Calculated properties

orthorhombic HfMoN$_2$ (hafnium molybdenum nitride) (Pnnm, No. 58), uniaxially strained by +0.5% along [010]
functional: PBEsol
electronic density of states near the Fermi level (within about 0.2 eV): 0.414 states/eV per atom
E$_{strained}$ − E$_{unstrained}$: 0.453 meV/atom
uniaxial stress σ (positive in tension): 3.155 GPa

zinc blende MgS
functional: r2SCAN+D4
computed band gap E$_g$: 4.21 eV

monoclinic YNbO$_4$ (yttrium niobium oxide) (P2$_1$, No. 4)
functional: GW (G0W0@PBE)
computed band gap E$_g$: 3.97 eV
experiment: YNbO4 (C2/c): band gap 4.4 eV (transmittance)

orthorhombic IrPdSi$_2$ (iridium palladium silicide) (Pmn2$_1$, No. 31)
functional: LDA
electronic density of states near the Fermi level (within about 0.2 eV): 0.192 states/eV per atom

trigonal HfZr$_2$Ti$_3$N$_6$ (hafnium zirconium titanium nitride) (P3m1, No. 156), biaxial ε$_∥$ = +0.5%, (11-20) plane
functional: PBE
atomic volume: 10.9 Å³/atom

trigonal PbBi$_4$Te$_7$ (lead bismuth telluride) (P-3m1, No. 164)
functional: PBE+D3(BJ)
lattice constant a: 4.416 Å
unit-cell parameter c: 23.93 Å
density: 7.957 g/cc
mean NN distance: 3.121 Å
experiment: a = 4.423, c = 23.879 Å (powder, X-ray diffraction), density 7.89 g/cm³ (kochkarite, calculated from X-ray cell)

tetragonal Cu$_2$GaBS$_4$ (I-4, No. 82)
functional: MACE-MPA-0+D3(BJ) (machine-learned potential)
Voigt–Reuss–Hill shear modulus: 39.97 GPa
Hill-averaged Young's modulus: 105.7 GPa
C11: 133.0 GPa
C12: 81.15 GPa
C13: 82.67 GPa
C33: 133.4 GPa

tetragonal Nb$_2$O$_5$ (niobium oxide) (I4/mmm, No. 139)
functional: r2SCAN
density: 3.347 g/cc
mean NN distance: 1.908 Å
lattice constant a: 5.240 Å
unit-cell parameter c: 9.605 Å
average distance from the Nb site to its 5 nearest neighbors: 1.915 Å
experiment: Nb2O5 (phase not stated): density 4.5 g/cm³

hexagonal LiCdC$_{12}$ (lithium cadmium carbide) (P6/mmm, No. 191)
functional: GFN1-xTB (tight binding)
C33: 31.77 GPa
C44: 1.95 GPa

monoclinic TlNiPO$_4$ (C2/c, No. 15)
functional: r2SCAN
largest local spin magnetic moment μ$_{spin}$: 1.680 μ_B

monoclinic Cs$_3$BrI$_2$ (C2/m, No. 12)
functional: PET-OMAD-S (machine-learned potential)
lowest zone-centre optic mode frequency (negative when imaginary): 33.50 cm⁻¹

hexagonal LiCuSb (lithium copper antimonide) (P6$_3$mc, No. 186)
functional: PBEsol
remark: doubtful
electronic density of states near the Fermi level (within about 0.2 eV): 0.339 states/eV per atom

tetragonal Fe$_2$RhCo intermetallic (P4/mmm, No. 123)
functional: PBEsol
atomic volume: 12.1 Å³/atom

rhombohedral ordered In$_{0.5}$Ga$_{0.5}$AlSe$_3$ (R3, No. 146), uniaxially strained by +2% along [11-20]
functional: HSE06@PBE
remark: doubtful: the step to a band edge, which was taken from another method's bands, may not hold here
computed band gap E$_g$: 0.87 eV

t-Te, uniaxially strained by +1.2% along [0001]
functional: PBE+D3(BJ)
remark: without LO-TO splitting
top zone-centre optical mode: 125 cm⁻¹
experiment: unstrained Te (hexagonal (trigonal) tellurium, P3121): highest zone-centre phonon 141.1 cm⁻¹ (Raman)

rhombohedral NiAg intermetallic (R-3m, No. 166)
functional: r2SCAN
electronic density of states near the Fermi level (within about 0.2 eV): 0.900 states/eV per atom
average band velocity magnitude at E$_F$: 3.994 10⁵ m/s
spin polarisation of the electronic states near the Fermi level: -62.96 %
largest local spin magnetic moment μ$_{spin}$: 0.562 μ_B

orthorhombic ScGaAlN$_3$ (scandium gallium aluminum nitride) (Imm2, No. 44)
functional: PET-MAD-S 1.6 (machine-learned potential)
remark: without LO-TO splitting
top zone-centre optical mode: 668 cm⁻¹

monoclinic Mn$_2$SeO$_5$ (C2/m, No. 12)
functional: PBE+U
largest local spin magnetic moment μ$_{spin}$: 4.590 μ_B

rhombohedral Zr$_7$NbC$_4$ (zirconium niobium carbide) (R3m, No. 160)
functional: SevenNet-l3i5 (machine-learned potential)
remark: without LO-TO splitting
top zone-centre optical mode: 601 cm⁻¹

cubic Ba$_2$ZrSnO$_6$ (barium zirconium tin oxide) (Fm-3m, No. 225)
functional: r2SCAN
electron effective mass m*: 0.45 m₀

monoclinic W$_3$TaS$_2$Se$_6$ (Pm, No. 6)
functional: GFN1-xTB (tight binding)
electronic density of states near the Fermi level (within about 0.4 eV): 0.287 states/eV per atom

trigonal ordered SnS$_{0.6}$Se$_{1.4}$ (P3m1, No. 156), biaxial ε$_∥$ = +3%, (0001) plane
functional: r2SCAN+D3(BJ)
lattice constant a: 3.890 Å
unit-cell parameter c: 29.81 Å
density: 5.282 g/cc
mean NN distance: 2.694 Å
minimum distance from S to its nearest neighbors: 2.640 Å
largest S–ligand distance in the first coordination shell: 2.642 Å

LaSbAl2O6 (I-42m)
functional: r2SCAN
E$_f$: -2.90 eV per atom

LiOsGe2O6 (Fm-3m), on the lattice of LiOsPb2O6
functional: PBE
mean NN distance: 2.104 Å
average distance from the Ge site to its 12 nearest neighbors: 2.824 Å